First-principles data

Task: estimate the PET-OMat-S (machine-learned potential) result for orthorhombic SrZrO3 in Pnma, no. 62 ((001)-plane biaxial strain: -1%).
Answer: energy relative to the unstrained cell 2.389 meV/atom and mean in-plane stress, positive in tension -2.717 GPa

Task: estimate the HSE06 result for Ta3TiC4 in Pmmm.
Answer: density of states within about 0.2 eV of the Fermi level 0.271 states/eV per atom

When GaAl2N3 (alloy, P63mc) is measured, the band gap is 4.87 eV (film, optical transmittance and reflectance).
Q: What does HSE06 give for trigonal GaAl2N3 in P3m1, no. 156?
A: The calculated band gap is 4.3 eV.

Q: What does r2SCAN give for orthorhombic In3AlAs2Sb2 in Fmm2, no. 42?
A: The formation energy is -0.3 eV per atom.